DFT results

With DFT (r2SCAN), we obtain for HfTi2Ge (space group P42/n) a ρ_calc of 7.93 g/cm3, an E_hull (compound itself excluded from the hull) of 76 meV atom⁻¹, a cohesive energy of 5.39 eV/atom and a DOS(EF) of 0.54 per eV per atom.

Calculations on the (111) surface of Pd3Al (space group Pm-3m) with DFT (r2SCAN) yield a surface energy of 1.42 J/m2.

With DFT (r2SCAN), we obtain for beta′-Mg9Si5 an atomic volume of 19.4 Å^3/atom.

Calculations on a neutral Ni-site vacancy in olivine NiMgSiO4 with r2SCAN+U yield a total magnetic moment change ΔM upon vacancy formation of 4 μ_B.

Calculations on triclinic Cd3Mg8PbS12 (space group #1) with r2SCANh yield an atomic volume of 24.1 Å^3/atom.

With DFT (r2SCAN), we obtain for hexagonal Rh12Ba2Sb7 (space group #174) a formation enthalpy of -0.54 eV/atom.

Calculations on Ge2P2S6 (space group Pc) with r2SCAN+rVV10 yield a bulk modulus B of 18 GPa.

With r2SCAN+rVV10, we obtain for orthorhombic GaAgTeSe (space group #24) a formation enthalpy of -0.40 eV/atom.

Calculations on interstitial B in Fe2Pd (space group Fd-3m) with DFT (r2SCAN) yield an interstitial boron binding energy of -1.09 eV, a volume occupied by a single inserted B atom of 9.7 Å^3 and a change in total magnetization of the cell upon insertion of one B atom of -1.53 μ_B.

Calculations on triclinic Mo6NiTe8 (space group #1) with r2SCAN+rVV10 yield a bulk modulus B of 51 GPa.

Calculations on a (100) slab of tetragonal Sn8Zn7CuAs16 (space group #82) with DFT (r2SCAN) yield a surface energy of 0.68 J/m2.

Calculations on orthorhombic Cs3Sb2Cl9 (space group #62) with r2SCAN+rVV10 yield an atomic volume of 31.7 Å^3/atom. In experiments on Cs3Sb2Cl9 (P321), the volume is 33.68 Å³/atom (diffraction).

Calculations on Mg2Ga2Se2S3 (space group P-3m1) with the study of doping limits (r2SCAN+rVV10, against HSE06's band edges) yield an n-type dopability limit below the conduction-band minimum (CBM) of 0.218 eV and an EF − EV at the p-type doping limit of 0.63 eV.

Calculations on tetragonal ZnY3C3 (space group #123) with r2SCAN+D4 yield an atomic volume of 16.6 Å^3/atom.

Calculations on a (101) slab of beta-Sn (space group #141) with r2SCAN+rVV10 yield a work function φ of 4.26 eV. Experimentally, Sn (I41/amd) has a work function of 4.3 eV (clean surface).

With r2SCAN+rVV10, we obtain for FeB-type TiSi a G of 108 GPa and an E of 264 GPa. When TiSi (Pnma) is measured, the Young's modulus is 255 GPa (polycrystal, nanoindentation at 50 mN).

Calculations on a substitutional Ta impurity at the Te site in rhombohedral Ga7Te10 (space group #155) with the study of a defect (r2SCAN+rVV10, against HSE06's band edges) yield a ΔHf of the defect at EF = E_VBM + Eg/2 in its most favorable growth limit of 3.99 eV.

Calculations on the (101) surface of MgHfAu4 (space group C2/m) with DFT (r2SCAN) yield a work function φ of 4.52 eV.

Calculations on the (11-1) surface of Zr8CO3 (space group C2/m) with DFT (r2SCAN) yield a surface energy of 1.75 J/m2.

With r2SCAN+rVV10, we obtain for Sc3Te4 (space group R3m) an atomic volume of 28.7 Å^3/atom.

With r2SCAN+U, we obtain for the (100) surface of Mg2GeO4 (space group Fd-3m) a surface energy of 1.66 J/m2.

With r2SCAN+rVV10, we obtain for monoclinic ZnSbO2Cl (space group #14) a formation enthalpy of -1.47 eV/atom.

With r2SCAN+rVV10, we obtain for triclinic BiLaSrBaO6 (space group #2) a formation enthalpy of -2.65 eV/atom.

Calculations on tetragonal ZnSc2N (space group #129) with DFT (r2SCAN) yield a formation enthalpy of -1.14 eV/atom.